First-principles data

| Compound | Space group | Method | Cell parameter a [angstrom] | Cell length b [angstrom] | Unit cell dimension c [angstrom] | experiment |
|---|---|---|---|---|---|---|
| triclinic Rb2AgPS4 | #2 | r2SCAN | 6.678 | 6.930 | 11.02 | a = 6.6, b = 6.856, c = 10.943 Å (on the paper's own axes) |